Computed values

According to r2SCAN, a (010)-oriented surface of ZnIn$_{2}$As$_{2}$Te (Pmn2$_{1}$) has a γ$_{surf}$ of 0.28 J/m2.
According to r2SCAN, Ba$_{5}$GeN$_{2}$ (Pmmn) (no spin) has a V/N of 33.0 Å³/atom.
According to r2SCAN+rVV10, Zn$_{3}$AlSb$_{3}$ (Pmn2$_{1}$) has a density of 5.47 g/cm^3, a ΔE vs. competing phases of 58 meV atom⁻¹, an atomisation energy per atom of 2.50 eV per atom and a D(E$_{F}$) of 0.09 per eV per atom.
At the r2SCAN+U level, the (10-14) surface of Fe3GaRh2O9 (P63/mcm) shows a γ$_{surf}$ of 1.36 J/m2.
According to r2SCAN+rVV10, IrN2O7 (P21) has a density of 4.96 g/cm^3, a ΔE vs. competing phases of 37 meV atom⁻¹, an atomisation energy per atom of 4.12 eV per atom and a D(E$_{F}$) of 0.22 per eV per atom.
According to HSE06+D3, (C$_{2}$N$_{2}$)(Cl$_{2}$) (R-3m) has a V/N of 20.4 Å³/atom. When (C2N2)(Cl2) (Pmmn) is measured, the volume is 21.63 Å³/atom (diffraction).
At the r2SCAN+rVV10 level, MgIrAs2Se6 (P21) shows a V/N of 23.3 Å³/atom.
According to r2SCAN, a (01-13)-oriented surface of Sc$_{2}$Au$_{4}$ZnAl (P-3m1) has a γ$_{surf}$ of 1.43 J/m2.
According to r2SCAN, WBe$_{2}$ (P6/mmm) has a shear modulus of elasticity of 184.8 GPa and a Young's modulus of 432 GPa.
At the r2SCAN level, a (0001)-oriented surface of MnPd$_{2}$ (P-3m1) shows a work function of 4.56 eV.
According to r2SCAN, lithium pertechnetate (Cmcm) has a V/N of 13.1 Å³/atom.
At the HSE06 level, AgHg$_{2}$GaS$_{4}$ (I-4) shows a theoretical direct band gap of 1.11 eV.
At the HSE06+D3 level, ScSbS$_{3}$ (Pnma) shows a magnetic moment per atom of 0.00 μB/atom.
According to r2SCAN, tr6-calcium digermanide has a magnetic moment per atom of 0.00 μB/atom.
According to HSE06, iron(III) selenide (Pmmn) has a theoretical E$_{g}$ of 1.48 eV.
At the r2SCAN+U level, chromium(III) fluoride (I4/mcm) shows a density of 3.45 g/cm^3 and a ΔE vs. competing phases of 22 meV atom⁻¹. Experimentally, CrF3 (R-3c) has a density of 3.78 g/cm³.
According to r2SCAN, the (001) surface of KBe4P3 (P4/mmm) has a γ$_{surf}$ of 0.39 J/m2.
At the r2SCAN+rVV10 level, AcAs (Fm-3m) shows a formation energy per atom of -1.78 eV per atom.
According to an optimally tuned hybrid (PBE-based, with a spin-orbit correction), Rb$_{3}$Y$_{2}$(AsO$_{4}$)$_{3}$ (C2/c) has a min. direct gap minus E$_{g}$ (optimally tuned hybrid DFT) of 0.05 eV.
At the r2SCAN+U+rVV10 level, CuWO$_{3}$F$_{2}$ (P2$_{1}$/m) shows a theoretical E$_{g}$ of 2.79 eV.
According to r2SCAN, TiTcO4 (I41md) has a bulk elastic modulus of 241 GPa.
At the r2SCAN level, Mn$_{2}$NiGa (I4/mmm) shows a shear modulus of elasticity of 55 GPa and a Young's modulus of 142 GPa.
According to r2SCAN+rVV10, Ba2SrPb2Sn4 (Cmmm) has a bulk elastic modulus of 35 GPa.
At the AFQMC on cohesion (against r2SCAN) level, MgSc$_{2}$ON$_{2}$ (P2$_{1}$/m) shows a ΔE$_{coh}$ (AFQMC − DFT) of -0.07 eV per atom.